{"formula": "Sc2O3", "sg": "R-3, no. 148", "xc": "rigid-ion Morse (force field)", "volume [Å3/atom]": 12.4, "experiment": "Sc2O3 (Ia-3): volume = 11.80 Å³/atom (diffraction)"}
{"formula": "α-Ti", "sg": "P63/mmc", "xc": "LDA", "volume [Å3/atom]": 16.2, "experiment": "volume = 17.66 Å³/atom (diffraction)"}
{"formula": "Ga8Te3Se3S2", "sg": "Pm, no. 6", "xc": "PBE+D3(BJ)", "volume [Å3/atom]": 25.8}
{"formula": "Ba4SiGe3O12", "sg": "P1", "xc": "MACE-MPA-0 (machine-learned potential)", "volume [Å3/atom]": 17.5}
{"formula": "hexagonal close-packed Rh", "xc": "PBEsol", "volume [Å3/atom]": 13.6, "experiment": "Rh (Fm-3m): volume = 13.75 Å³/atom (diffraction)"}
{"formula": "Ti3Ta2NbC6", "sg": "P2/m, no. 10", "xc": "PET-OMAD-S (machine-learned potential)", "volume [Å3/atom]": 10.4}
{"formula": "Pt6SiGe2", "sg": "P-6, no. 174", "xc": "PET-OMat-S (machine-learned potential)", "volume [Å3/atom]": 15.6}
{"formula": "ScAlSi2O7", "sg": "C2, no. 5", "xc": "SevenNet-0 (machine-learned potential)", "volume [Å3/atom]": 10.7}
{"formula": "CoNiSi4", "sg": "I41/amd, no. 141", "xc": "LDA", "volume [Å3/atom]": 12.3}
{"formula": "NiAs2", "sg": "Fm-3m, no. 225", "xc": "PBEsol", "volume [Å3/atom]": 16.1, "experiment": "NiAs2 (Pnnm): volume = 16.29 Å³/atom (diffraction)"}
{"formula": "Ca6Ag6SbAsP4", "sg": "P-6, no. 174", "xc": "r²SCAN+D3(BJ)", "volume [Å3/atom]": 20.5}
{"formula": "Fe3Cu", "sg": "Pm-3m, no. 221", "xc": "PBEsol", "volume [Å3/atom]": 10.9}
{"formula": "LaTe", "sg": "I4/mmm", "xc": "WC", "volume [Å3/atom]": 32.8, "experiment": "LaTe (Fm-3m): volume = 33.11 Å³/atom (diffraction)"}
{"formula": "wolframite NiWO4", "xc": "PET-OMat-S (machine-learned potential)", "volume [Å3/atom]": 11.2, "experiment": "volume = 10.65 Å³/atom (diffraction)"}
{"formula": "Sn4AsS2Cl", "sg": "Pm", "xc": "rev-vdW-DF2", "volume [Å3/atom]": 26.1}
{"formula": "Fe2P-type Pt2Ge", "sg": "P-62m", "xc": "SevenNet-0 (machine-learned potential)", "volume [Å3/atom]": 15.9}
{"formula": "beta-HgS", "xc": "LDA", "volume [Å3/atom]": 24.8, "experiment": "volume = 25.05 Å³/atom (diffraction)"}
{"formula": "violarite (FeNi2S4)", "sg": "Fd-3m, no. 227", "xc": "SevenNet-l3i5 (machine-learned potential)", "volume [Å3/atom]": 14.7, "experiment": "volume = 15.14 Å³/atom (diffraction)"}
{"formula": "ordered MnSi0.5Ge0.5", "sg": "P21, no. 4", "xc": "PET-OMat-S (machine-learned potential)", "volume [Å3/atom]": 12.6}
{"formula": "TiWN2", "sg": "P-6m2, no. 187", "xc": "MACE-MPA-0 (machine-learned potential)", "volume [Å3/atom]": 9.8}
{"formula": "C40 VSi2", "sg": "P6422", "xc": "PBE", "volume [Å3/atom]": 12.9, "experiment": "volume = 12.82 Å³/atom (diffraction)"}
{"formula": "CsICl2", "sg": "R-3m, no. 166", "xc": "LDA", "volume [Å3/atom]": 31.2, "experiment": "volume = 35.27 Å³/atom (diffraction)"}
{"formula": "VMo3S8", "sg": "Pm, no. 6", "xc": "rVV10", "volume [Å3/atom]": 18.4}
{"formula": "CaMg2N2", "sg": "P-3m1, no. 164", "xc": "PBE", "volume [Å3/atom]": 13.4}
{"formula": "In2AlBSb4", "sg": "Pmm2, no. 25", "xc": "r2SCAN", "volume [Å3/atom]": 29.0}
{"formula": "ordered CdTe0.25Se0.75", "sg": "P-43m, no. 215", "xc": "bond-order (force field)", "volume [Å3/atom]": 29.1}
{"formula": "Zr2N", "sg": "P42/mnm, no. 136", "xc": "PET-OMat-S (machine-learned potential)", "volume [Å3/atom]": 16.2}
{"formula": "Cu3Au-type PdAu3", "xc": "EAM (force field)", "volume [Å3/atom]": 16.4}
{"formula": "SnGe2CSi8", "sg": "P1, no. 1", "xc": "PET-OMAD-S (machine-learned potential)", "volume [Å3/atom]": 19.3}
{"formula": "HfGeSi2O8", "sg": "I-4m2, no. 119", "xc": "r2SCAN", "volume [Å3/atom]": 10.0}
{"formula": "YAuZn4", "sg": "P6/mmm, no. 191", "xc": "PET-OMAD-S (machine-learned potential)", "volume [Å3/atom]": 16.8}
{"formula": "NaBiCl4", "sg": "C2/m", "xc": "LDA", "volume [Å3/atom]": 25.7}